r2SCAN+rVV10 run on Tl2(OH)Cl (P21/m) finished: calculated bandgap energy = 2.30 eV
DFT (r2SCAN) run on Y3RhIn2Al3 (P-62m) finished: calculated bandgap energy = 0.00 eV
hybrid DFT (HSE06) run on V3O4F2 (P-1) finished: calculated bandgap energy = 1.74 eV
r2SCAN+U run on LiCdMoF6 (P-31c) finished: calculated bandgap energy = 3.24 eV
r2SCAN+rVV10 run on CeHgI6 (P-31m) finished: calculated bandgap energy = 0.77 eV
hybrid DFT (HSE06) run on K4PaO5 (P-1) finished: calculated bandgap energy = 1.04 eV
r2SCAN+rVV10 run on KTl2SbCl6 (R3) finished: calculated bandgap energy = 3.34 eV
hybrid DFT (HSE06) run on NaSr3MoO6 (C2/c) finished: calculated bandgap energy = 1.42 eV
r2SCAN+U run on Sr4Ca4Mn7FeO24 (Cm) finished: calculated bandgap energy = 0.00 eV
DFT (r2SCAN) run on Co2RuGa4 (I4/mmm) finished: calculated bandgap energy = 0.00 eV
hybrid DFT (HSE06) run on Na2Si2Se5 (Cmcm) finished: calculated bandgap energy = 3.49 eV
DFT (r2SCAN) run on Nb2VRu9 (P4/mmm) finished: calculated bandgap energy = 0.00 eV
hybrid DFT (HSE06) run on strontium magnesium tungstate (Sr2MgWO6) (P21/c) finished: calculated bandgap energy = 4.50 eV; vs experiment: Sr2MgWO6 (phase not stated): optical gap 3.6 eV (absorption onset, approximate)
hybrid DFT (HSE06) run on Ce2MnCoSb2O2 (Pm) finished: calculated bandgap energy = 0.00 eV
hybrid DFT (HSE06) run on C22H24CuN4O4 (P-1) finished: calculated bandgap energy = 3.92 eV
hybrid DFT (HSE06) run on SrCa2FeH8 (P-3m1) finished: calculated bandgap energy = 3.39 eV
DFT (r2SCAN) run on Cs2ZnSn (Cmcm) finished: calculated bandgap energy = 0.87 eV
hybrid DFT (HSE06) run on petzite (Ag3AuTe2) finished: calculated bandgap energy = 0.61 eV; vs experiment: band gap 0.58 eV (cubic petzite, powder, 300 K, UV-Vis-NIR diffuse reflectance)
hybrid DFT (HSE06) run on GdTi2O5 (Pbam) finished: calculated bandgap energy = 1.53 eV
hybrid DFT (HSE06) run on MgScInTe3 (Cmcm) finished: calculated bandgap energy = 1.29 eV
hybrid DFT (HSE06) run on KLiPtBr6 (P312) finished: calculated bandgap energy = 2.69 eV
hybrid DFT (HSE06) run on MgTiRhAl (F-43m) finished: calculated bandgap energy = 1.10 eV
hybrid DFT (HSE06) run on ordered Cs0.5Na0.5MgP (P4mm) finished: calculated bandgap energy = 1.82 eV
hybrid DFT (HSE06) run on GaPO4·H2O (C2/c) finished: calculated bandgap energy = 6.39 eV